Calculations on Au2Nb (Cmcm, no. 63) with DFT-r2SCAN yield a volume of 17.4 Å³/atom. Experiment gives Au2Nb (P6/mmm) a volume of 16.69 Å³/atom (diffraction).

With r2SCANh, we obtain for Al2B3P4As (R3m, no. 160) a volume of 15.3 Å³/atom.

Calculations on HfMnCl6 (R-3, no. 148) with r2SCAN+rVV10 yield a volume of 23.5 Å³/atom.

With DFT-HSE06, we obtain for ZnLi2SiSe2S2 (C2, no. 5) a volume of 21.1 Å³/atom.

With SevenNet-0+D3(BJ) (machine-learned potential), we obtain for SiSSe (Ima2, no. 46) a volume of 25.2 Å³/atom.

Calculations on B2 cobalt aluminide with DFT (LDA) yield a volume of 10.8 Å³/atom.

Calculations on YVO4 (yttrium orthovanadate) (P2/c, no. 13) with DFT-HSE06 yield a volume of 11.6 Å³/atom. In experiments on YVO4 (I41/amd), the volume is 13.28 Å³/atom (diffraction).

Calculations on InMgRbBr6 (P312, no. 149) with PBEsol+D3(BJ) yield a volume of 32.6 Å³/atom.

With CAM-B3LYP, we obtain for Li2CdThTe4 (P2/m) a volume of 30.0 Å³/atom.

Calculations on B2 cobalt monosilicide with DFT (LDA) yield a volume of 10.2 Å³/atom.

Calculations on Cu4As (I4/m) (-1.2% uniaxial strain along [110]) with DFT-PBEsol yield a volume of 12.3 Å³/atom.

With r2SCAN+rVV10, we obtain for L12 VNi3 (Pm-3m) a volume of 10.9 Å³/atom. When VNi3 (I4/mmm) is measured, the volume is 11.31 Å³/atom (diffraction).

Calculations on Rb2Sb2STeSe2 (P1, no. 1) with DFT (LDA) yield a volume of 34.1 Å³/atom.

With TPSS, we obtain for Sn2GeSi5 (P3m1, no. 156) (-0.8% biaxial strain in the (0001) plane) a volume of 23.9 Å³/atom.

With HSE06+D3(BJ), we obtain for Hf2TaSe3Te3 (P3m1) (-1.5% biaxial strain in the (0001) plane) a volume of 23.8 Å³/atom.

With DFT-r2SCAN, we obtain for SnGeSTe (R3m, no. 160) (+2.4% biaxial strain in the (0001) plane) a volume of 27.3 Å³/atom.

Calculations on Cr2La2O3S2 (I4/mmm, no. 139) with DFT-PBEsol (remark: not the ground state) yield a volume of 14.8 Å³/atom.

With MACE-MPA-0 (machine-learned potential), we obtain for MoV2O8 (Cmm2, no. 35) (+1% uniaxial strain along [100]) a volume of 14.1 Å³/atom. Experimentally, unstrained MoV2O8 (Cmm2) has a volume of 13.18 Å³/atom (diffraction).

With AM05, we obtain for CsBrF2 (R-3m, no. 166) (-1.5% biaxial strain in the (0001) plane) a volume of 24.4 Å³/atom.

Calculations on Li4Rb2KCsTe4 (I4mm, no. 107) (+1.5% biaxial strain in the (001) plane) with DFT-r2SCAN yield a volume of 33.4 Å³/atom.

Calculations on MgIn2Se4 (magnesium indium selenide) (I-4, no. 82) with vdW-DF3-opt2 yield a volume of 28.3 Å³/atom.

Calculations on PtSrO3 (Imma, no. 74) with r2SCAN+D3(BJ)-ATM yield a volume of 12.4 Å³/atom.

With DFT-HSE06, we obtain for Al4MgAs4Se (R3m, no. 160) a volume of 23.6 Å³/atom.

Calculations on Pt6TiHf2Sr3 (Cmmm, no. 65) with PET-OMat-S (machine-learned potential) yield a volume of 21.3 Å³/atom.